In2S3 (R-3c), +1.6% biaxial strain in the (0001) plane by PBE0 (remark: doubtful: the step to a band edge, which was taken from another method's bands, may not hold here) => computed direct band gap 1.916 eV; vs lab value: unstrained In2S3 (β, I41/amd): smallest direct gap = 2.03 eV (300 K, optical)
Rb5LiSe3 (P-62m), at 2 GPa by DFT (PBE) => cell volume per atom 35.7 A^3/atom
Pb2SnTi3O9 (P4/mmm, tetragonal), under an applied pressure of 2 GPa by DFT (PBE) => ΔV/V -1.123 %
Ni3Sn4 (C2/m), +0.5% biaxial strain in the (001) plane by DFT (PBEsol) => average DOS within approximately ±0.2 eV of the Fermi level 0.414 states/eV per atom, strain energy per atom 0.490 meV atom⁻¹, half-trace of the in-plane stress tensor (compression negative) 0.924 GPa
Sr3Ru2O7 (I4/mmm) by r2SCAN meta-GGA => cell volume per atom 13.2 A^3/atom; vs lab value: volume = 12.96 Å³/atom (diffraction)
WMoS2Te2 (P-6m2), -0.8% biaxial strain in the (0001) plane by rVV10 => lowest optical-branch frequency at the BZ center (negative for an imaginary mode) 27.14 1/cm
Ca2AsH (P-6m2, hexagonal), under an applied pressure of 6 GPa by r2SCAN meta-GGA => electron effective mass 1.31 m_e
SnAl2HfO6 (P4/mmm, tetragonal) by r2SCAN+rVV10 => lowest optical-branch frequency at the BZ center (negative for an imaginary mode) -221.1 1/cm
CuPt-ordered InGaSb2 (R3m, rhombohedral) by DFT (PBEsol) => cell volume per atom 31.6 A^3/atom
ScPbSe2I (I-4m2) by DFT-LDA => cell volume per atom 33.0 A^3/atom
TiGeC2 (P63mc), -0.8% biaxial strain in the (0001) plane by DFT-LDA => lattice parameter a 3.206 Å, unit-cell parameter c 10.81 Å, crystal density 4.986 g/cm3, average nearest-neighbor distance 1.974 Å, shortest bond length from C to its first coordination sphere 1.957 Å, maximum first-shell bond length around carbon 2.045 Å
NiAuIn2 (P2/m), +1.5% biaxial strain in the (100) plane by r2SCAN meta-GGA => average DOS within approximately ±0.4 eV of the Fermi level 0.362 states/eV per atom
CsVI3 (P6_3/mmc, hexagonal), moments aligned ferromagnetically by DFT (PBEsol) => cell volume per atom 37.4 A^3/atom; vs lab value: CsVI3 (P63/mmc): volume = 38.72 Å³/atom (diffraction)
zinc silicon nitride (P-6m2, hexagonal) by DFT-LDA => lowest optical-branch frequency at the BZ center (negative for an imaginary mode) -219.6 1/cm
YAl2N3 (Cmc2_1, orthorhombic), -1% axial strain in the [010] direction by DFT (PBEsol) => hole eff. mass (directional harmonic avg.) 1.226 m_e, strain energy per atom 0.653 meV atom⁻¹, tension-positive uniaxial stress -1.633 GPa
Ge2CdZnO4 (Cm, monoclinic) by DFT (PBE) => ΔEf -1.10 eV atom⁻¹